Simulation summary

Within r2SCAN, the (11-20) face of O3-type sodium chromium disulfide (3.5 Å film) is found to have a largest single-site spin moment (m_max) of 2.727 μ_B. Fe₂O₆ScTi [R3] was studied in r2SCAN (remark: not the ground state), where its largest single-site spin moment (m_max) equals 3.899 μ_B. Within LDA, the neutral Ti vacancy (V_Ti) in strontium titanate (SrTiO₃) [R3m] (35-atom cell) is found to have a largest single-site spin moment (m_max) of 0.378 μ_B. The neutral Hf vacancy (V_Hf) in ordered Hf₀.₅Zr₀.₅O₂ [Cmmm] (24-atom cell) was studied in RPBE, where its largest single-site spin moment (m_max) equals 0.462 μ_B. AuCrO2 [R-3m] was studied in r2SCAN, where its largest single-site spin moment (m_max) equals 2.909 μ_B. AgCrSeTe [R3m] was studied in PBEsol, where its largest single-site spin moment (m_max) equals 3.138 μ_B. Within LDA, a 2D sheet of ClINi [R3m] (2 layers) is found to have a largest single-site spin moment (m_max) of 1.179 μ_B. Within LDA, a neutral P-on-Ga antisite (P_Ga) in ordered Ga₀.₅Al₀.₅P [I-42d] (32-atom cell) is found to have a largest single-site spin moment (m_max) of 0.000 μ_B. Within PBE0, tolbachite (copper(II) chloride) is found to have a largest single-site spin moment (m_max) of 0.656 μ_B. As measured, it has an ordered moment of 0.5 μB (for Cu, at 2 K, by neutron diffraction, on a powder). Within PBEsol, EuB6 [Pm-3m] is found to have a largest single-site spin moment (m_max) of 6.633 μ_B. Within PW91, a 2D sheet of ordered CrBr₀.₅Cl₂.₅ is found to have a largest single-site spin moment (m_max) of 3.029 μ_B. Ge2WCrTe6 [R3] was studied in PBE+D3(BJ), where its largest single-site spin moment (m_max) equals 2.828 μ_B. Nb at the Sn position (Nb_Sn) in GeN₄SiSn [Cc] (1 in 4) was studied in PBEsol (remark: doubtful), where its largest single-site spin moment (m_max) equals 0.436 μ_B. A neutral Ni-on-Sn antisite (Ni_Sn) in Ni₃Sn [P6₃/mmc] (24-atom cell) was studied in PBEsol, where its largest single-site spin moment (m_max) equals 0.499 μ_B. Bi₂FeMnO₆ [R3] was studied in PBEsol, where its largest single-site spin moment (m_max) equals 3.475 μ_B. Within optB88-vdW, a neutral H interstitial in antifluorite Li2S [Fm-3m] (48-atom cell) (remark: doubtful: differences from other cells or methods may come from unequal k-meshes, smearings or other settings) is found to have a largest single-site spin moment (m_max) of 0.271 μ_B.